According to HSE06, Li2SnTeO6 in Pnn2 has a computed energy band gap of 4.28 eV. In experiments on it, the band gap is 4.0 eV.
At the r2SCAN level, BaTeS<sub>3</sub> in Pnma shows a computed energy band gap of 2.17 eV.
According to HSE06, Zn<sub>2</sub>OS in I-42d has a computed energy band gap of 2.56 eV. Experimentally, ZnO0.5S0.5 (alloy) has a band gap of 2.6 eV (films by pulsed laser deposition and ALD).
At the HSE06 level, CuGa<sub>5</sub>O<sub>8</sub> in F-43m shows a computed energy band gap of 0.43 eV.
At the HSE06 level, SiPN<sub>3</sub> in P2<sub>1</sub> shows a computed energy band gap of 5.78 eV.
According to r2SCAN0, Sr<sub>4</sub>Ca<sub>11</sub>TiO<sub>16</sub> in I4/mmm has a computed energy band gap of 2.97 eV.
At the r2SCAN level, CsAu<sub>3</sub>S<sub>2</sub> in P-3m1 shows a computed energy band gap of 2.37 eV.
According to HSE06, ordered Mg<sub>0.8</sub>Zn<sub>0.2</sub>Se in R3m has a computed energy band gap of 3.05 eV.
According to HSE06, alpha-rubidium telluride in Pnma has a computed energy band gap of 2.51 eV. Measurements on Rb2Te (phase not stated) find a band gap of 3.3 eV.
At the HSE06 level, Ca16FeSi7O32 in P1 shows a computed energy band gap of 2.48 eV.
According to DD-r2SCANH with spin-orbit coupling, Lu2Hf2O7 in C2/m has a computed energy band gap of 7.06 eV.
According to r2SCAN, Pd<sub>8</sub>B in Fm-3m has a computed energy band gap of 0.00 eV.
At the r2SCAN level, BaGa<sub>2</sub>As<sub>2</sub> in P2/m shows a computed energy band gap of 0.28 eV.
According to HSE06, aluminum selenide in P-3m1 has a computed energy band gap of 1.12 eV. As measured, Al2Se3 (defect wurtzite, P63mc) has a band gap of 3.1 eV (300 K).
According to r2SCAN+rVV10, tristrontium aluminate in I4/mmm has a computed energy band gap of 2.61 eV. Experiment gives Sr3Al2O6 (Pa-3) a band gap of 6.3 eV.
At the DD-r2SCANH with spin-orbit coupling level, MgCd<sub>2</sub>S<sub>3</sub> in Cmc2<sub>1</sub> shows a computed energy band gap of 3.68 eV.